Calculated properties

compound & space group & case & theory & remark & result & measured \\
\hline
HfMnF$_{6}$ & Fm$\bar{3}$m & spins parallel & LDA & - & maximum local spin moment 4.555 μ_B & - \\
Ag$_{2}$V$_{3}$TiZr$_{6}$ & Cmmm & - & SevenNet-l3i5 (machine-learned potential) & - & V/N 19.2 Å³ per atom & - \\
Ga$_{2}$Te$_{5}$ & I4/m & +3% uniaxial strain along [100], other dimensions held & r2SCAN & doubtful & m$_{h}$* (harmonic average over directions) 0.427 m_0 & - \\
AlNiAuMn & Pmmm & on the lattice of MnRhNiAl & HSE06 & doubtful: it relaxed to a cell whose proportions differ from the given one's by over 8% & magnetic moment per atom 1.23 μB per atom & - \\
PtK$_{2}$I$_{6}$ & P4/mnc & - & PBEsol & - & V/N 36.3 Å³ per atom & volume 37.90 Å³/atom (diffraction) \\
CrFrSe$_{2}$ & R$\bar{3}$m & - & MS2 & - & formation energy -0.91 eV atom⁻¹ & - \\
La$_{8}$P$_{3}$NS$_{3}$ & R$\bar{3}$m & +1% biaxial strain in the (10-10) plane & PBEsol & - & length of lattice vector c 20.26 Å; D$_{calc}$ 5.456 g/cm^3; ⟨d$_{NN}$⟩ 2.796 Å; minimum distance from S to its nearest neighbors 2.925 Å; first-shell S bond distance (max.) 2.959 Å; out-of-plane strain normal to (10$\bar{1}$0) -0.961 % & - \\
Ti2ZrCo3 & P4/mmm & - & LDA & without LO-TO splitting & top zone-centre optical mode 311 cm^-1 & - \\
Mn$_{4}$HfTi$_{3}$ & Fmmm & - & PBEsol & - & formation energy -0.21 eV atom⁻¹ & - \\
rhombohedral FeLaO$_{3}$ & R$\bar{3}$c & -1% uniaxial strain along [11-20] & r2SCAN & - & density of states within about 0.2 eV of the Fermi energy 0.188 states/eV per atom; degree of spin polarisation around E$_{F}$ -17.41 %; maximum local spin moment 3.903 μ_B; ΔE vs. the undeformed cell 0.835 meV/atom; stress along the uniaxial loading direction (positive for tension) -2.023 GPa & unstrained FeLaO3 (Pnma): ordered moment 3.77 μB (powder, for Fe, time-of-flight neutron diffraction) \\
MoAg$_{2}$Br$_{6}$ & R$\bar{3}$ & - & r2SCAN+rVV10 & - & V/N 27.0 Å³ per atom & - \\
Al$_{4}$Cu$_{2}$Rh & C2/m & - & r2SCAN & - & avg. NN distance at the Rh site (12 neighbors) 2.702 Å & - \\